First-principles data

## rock salt cadmium oxide
optPBE-vdW results
cell volume per atom: 13.7 Å³ per atom
experimental value: volume = 12.95 Å³/atom (diffraction)

## 1T-NbS2 in P-3m1
HSE06+D3(BJ) results
cell volume per atom: 17.7 Å³ per atom